Simulation summary

OFR2 predicts that α-tin in Fd-3m, cubic has an isotropic shear modulus of 24.4 GPa, a polycrystalline Young's modulus E of 57.7 GPa, an effective isotropic Poisson ratio of 0.184, a single-crystal elastic constant C11 of 52.7 GPa, a single-crystal elastic constant C12 of 19.3 GPa and a single-crystal elastic constant C13 of 19.3 GPa. Experimentally, Sn (Fd-3m) has a C11 of 69 GPa (semiconducting form) and a C12 of 29 GPa (diamond). Experimentally, Sn (tetragonal, I41/amd) has a Poisson's ratio of 0.33 (298 K). Experimentally, Sn (β, I41/amd) has a shear modulus of 18.4 GPa (293 K) and a Young's modulus of 49.9 GPa (293 K).
r2SCAN+rVV10 gives FeI2 in P-3m1 a mean atomic volume of 31.7 Å³/atom.
MS2 predicts that tetragonal neodymium vanadate has a mean atomic volume of 14.4 Å³/atom. Measurements on NdVO4 (I41/amd) find a volume of 14.39 Å³/atom (diffraction).
BLYP predicts that antifluorite diberyllium boride has a single-crystal elastic constant C33 of 257 GPa, a single-crystal elastic constant C44 of 138 GPa and a single-crystal elastic constant C66 of 138 GPa.